TASK gives the Ta_Y defect (next to 4 P) in Y4AsP2 (P2_1/m, No. 11) (1 of 16 replaced) an electronic density of states near the Fermi level (within about 0.4 eV) of 0.481 states/eV per atom.

optB86b-vdW gives the Cd_Ge defect in Co7Hf4Ge6 (Im-3m, No. 229) (doped with 16.7% cadmium) an electronic density of states near the Fermi level (within about 0.4 eV) of 0.581 states/eV per atom.

TASK predicts that CuAu3Mg (C2/c, No. 15) has an electronic density of states near the Fermi level (within about 0.4 eV) of 0.262 states/eV per atom.

HSE06 gives the neutral Rh_Hf defect in RhMnTiHf (P4mm, No. 99) (32-atom supercell) an electronic density of states near the Fermi level (within about 0.4 eV) of 0.344 states/eV per atom.

HSE06 predicts that InZn6Sr2 (P-3m1, No. 164) has an electronic density of states near the Fermi level (within about 0.4 eV) of 0.386 states/eV per atom.

r2SCAN predicts that V2Rh2In (I4/mmm) (remark: doubtful: the average over energy may be far from the value at the Fermi level itself, and can even change the other way) has an electronic density of states near the Fermi level (within about 0.4 eV) of 0.747 states/eV per atom.

HSE12s gives a neutral Rh vacancy (site 1 of 2) in VWRh6 (P-6m2) (24-atom cell) an electronic density of states near the Fermi level (within about 0.4 eV) of 0.559 states/eV per atom.

PBEsol predicts that the As_N defect in AuMn3N (Pm-3m, No. 221) (1 of 8 replaced) (remark: not the ground state) has an electronic density of states near the Fermi level (within about 0.4 eV) of 0.705 states/eV per atom, a spin polarization ratio near the Fermi energy of -11.80 %, a total spin moment per cell of 76.55 Bohr magnetons and a largest atomic spin magnetic moment of 3.031 Bohr magnetons.

r2SCAN predicts that Pt2SrSi (P6_222, No. 180) has an electronic density of states near the Fermi level (within about 0.4 eV) of 0.352 states/eV per atom.

HISS gives AgPt3Sr2Ge4 (C222, No. 21) an electronic density of states near the Fermi level (within about 0.4 eV) of 0.339 states/eV per atom.

PBEsol gives the Hg_Ag defect in AgFr2F6 (Fm-3m, No. 225) (1 of 4 replaced) (remark: doubtful: a missing or small moment may come from starting with too little spin, or none) an electronic density of states near the Fermi level (within about 0.4 eV) of 0.606 states/eV per atom.

PBEsol gives SnSiC2 (R3m, No. 160) an electronic density of states near the Fermi level (within about 0.4 eV) of 0.118 states/eV per atom.

r2SCAN predicts that Y substituting for Sb in rhombohedral Sb (R-3m) (6.25% Y) has an electronic density of states near the Fermi level (within about 0.4 eV) of 0.147 states/eV per atom.

r2SCAN gives the neutral Cr_V defect in MnCrVGe (F-43m, No. 216) (32-atom supercell) (remark: doubtful: the run may have ended in a false, metastable or unconverged electronic or spin state) an electronic density of states near the Fermi level (within about 0.4 eV) of 0.557 states/eV per atom, a spin polarization ratio near the Fermi energy of -67.02 %, a total spin moment per cell of 19 Bohr magnetons and a largest atomic spin magnetic moment of 1.876 Bohr magnetons.

In experiments on CoFe0.5Al0.5 (Pm-3m), the ordered moment is 2.68 μB (film, 10 nm, for Fe, 300 K, XMCD sum rules). PBEsol predicts that AlFeCo2 (Fm-3m, No. 225) has an electronic density of states near the Fermi level (within about 0.4 eV) of 0.452 states/eV per atom, a spin polarization ratio near the Fermi energy of -3.92 % and a largest atomic spin magnetic moment of 2.737 Bohr magnetons.

PBEsol gives Bi4P3Se (Pm) an electronic density of states near the Fermi level (within about 0.4 eV) of 0.379 states/eV per atom.

HSE06 gives a neutral Te-on-Mo antisite (site 2 of 3) in TaMo3Se7Te (P3m1) (36-atom cell) an electronic density of states near the Fermi level (within about 0.4 eV) of 0.222 states/eV per atom.

HSE12 gives the In_Mg defect (14-fold site) in YMg3Ca2 (P4/mmm, No. 123) (1 of 12 replaced) an electronic density of states near the Fermi level (within about 0.4 eV) of 0.607 states/eV per atom.

OFR2 gives TaHf3S2Se6 (P2/m, No. 10) an electronic density of states near the Fermi level (within about 0.4 eV) of 0.299 states/eV per atom.

WC predicts that L12 Ru3Nb has an electronic density of states near the Fermi level (within about 0.4 eV) of 1.116 states/eV per atom.

PBEsol gives a neutral Ba vacancy in BaSr2Ca4 (P3m1) (28-atom cell) an electronic density of states near the Fermi level (within about 0.4 eV) of 1.446 states/eV per atom.

rSCAN predicts that Pt5AlSn (P4/mmm) has an electronic density of states near the Fermi level (within about 0.4 eV) of 0.471 states/eV per atom.

optB88-vdW predicts that the Ti_Hf defect in Al5NiHf (P4/mmm, No. 123) (1 of 4 replaced) has an electronic density of states near the Fermi level (within about 0.4 eV) of 0.393 states/eV per atom.

PBEsol gives Cu2NbZrSi4 (P4mm, No. 99) an electronic density of states near the Fermi level (within about 0.4 eV) of 0.220 states/eV per atom.